Simulation summary

NbAlO₄ (space group P4̄2₁m) by SevenNet-0 (machine-learned potential) → ΔEf -2.65 eV per atom
Ag2AuSn (space group Pmm2) by LAK (remark: doubtful: it includes the strain energy of another functional's geometry) → ΔEf 0.06 eV per atom
GeZnO₂ (space group Pmn2₁) by r²SCAN (remark: doubtful: it includes the strain energy of another functional's geometry) → ΔEf -1.27 eV per atom
MoSiC2 (space group P63mc) by PET-MAD-S 1.6 (machine-learned potential) → ΔEf 0.22 eV per atom
In₂NSb (space group P4̄m2) by GGA-PBE → ΔEf 0.29 eV per atom
Ti₃Lu₄O₁₂ (space group R3̄) by SevenNet-0+D3(BJ) (machine-learned potential) → ΔEf -3.47 eV per atom
NbZrBa₂O₆ (space group P4/mmm) by GGA-PBEsol → ΔEf -3.15 eV per atom
NbP (space group Fm-3m) by GGA-PBE (remark: doubtful: it includes the strain energy of another functional's geometry) → ΔEf -0.63 eV per atom
ordered Zr₀.₂₅Hf₀.₇₅Si (space group Cmc2₁), Cmc21 chemical order, 50% hetero-pairs by LDA (remark: doubtful: it includes the strain energy of another functional's geometry) → ΔEf -0.93 eV per atom
Mn₃YCa₂O₇ (space group Pmmm) by PBE+U → ΔEf -2.61 eV per atom
ordered Si₀.₅Ge₀.₅ (space group Cm) by GGA-PBEsol → ΔEf 0.01 eV per atom
ordered In₀.₅Ga₀.₅P₀.₅Sb₀.₅ (space group R3m) by r²SCAN (remark: doubtful: it includes the strain energy of another functional's geometry) → ΔEf -0.17 eV per atom
Mg2Zn2SiGeO8 (space group Imm2) by GGA-PBE (remark: doubtful: it includes the strain energy of another functional's geometry) → ΔEf -2.05 eV per atom
Sn₂ScCuO₆ (space group R3) by AM05 (remark: doubtful: it includes the strain energy of another functional's geometry) → ΔEf -1.80 eV per atom
CoNiSi2 (space group Pmn21) by MACE-MPA-0 (machine-learned potential) → ΔEf -0.54 eV per atom
ReTiS₃Te (space group P3m1) by LDA (remark: doubtful: it includes the strain energy of another functional's geometry) → ΔEf -0.70 eV per atom
HfCo₆SiGe₅ (space group P6mm) by PET-OMat-S (machine-learned potential) → ΔEf -0.33 eV per atom
CdZnS2 (space group P3m1), P3m1 order with 38% unlike pairs by PET-MAD-S 1.6 (machine-learned potential) → ΔEf -0.89 eV per atom
Zn₂MgO₃ (space group C2/m), C2/m chemical order, 44% hetero-pairs by MACE-MPA-0 (machine-learned potential) → ΔEf -1.90 eV per atom
Sc2TaNbAg4 (space group Pmm2) by LDA → ΔEf 0.07 eV per atom
WVB₄ (space group P6̄m2) by PET-OMat-S (machine-learned potential) → ΔEf -0.47 eV per atom
SnNiAg₂ (space group Pm) by GGA-PBEsol → ΔEf 0.01 eV per atom
Ru2FeSi (space group Fm-3m) by GGA-PBEsol → ΔEf -0.35 eV per atom
AlTlLa₂O₆ (space group P4/mmm) by PBEsol+D3 (remark: doubtful: it includes the strain energy of another functional's geometry) → ΔEf -2.53 eV per atom
PbMnCl6 (space group Pmma) by optB88-vdW → ΔEf -1.02 eV per atom
stannite SnFeCu₂S₄ by SevenNet-0 (machine-learned potential) → ΔEf -0.36 eV per atom [measured: formation enthalpy -417.3 kJ/mol (298.15 K, calorimetry of reaction from binary sulfides)]
CoTi₃Si₈ (space group Pm3̄m) by r²SCAN → ΔEf -0.10 eV per atom
OsNbLi₂N₆ (space group R3̄) by GGA-PBE (remark: doubtful: it includes the strain energy of another functional's geometry) → ΔEf 0.34 eV per atom
Zn₆MgO₇ (space group C2/m) by GGA-PBE (remark: doubtful: it includes the strain energy of another functional's geometry) → ΔEf -1.46 eV per atom
ordered ReVS₃.₅Se₀.₅ (space group Pm) by revPBE (remark: doubtful: it includes the strain energy of another functional's geometry) → ΔEf -0.47 eV per atom
Li₂Ba (space group P6/mmm) by GGA-PBE → ΔEf 0.05 eV per atom
GaAlAsP (space group I212121) by PET-OMAD-S (machine-learned potential) → ΔEf -0.42 eV per atom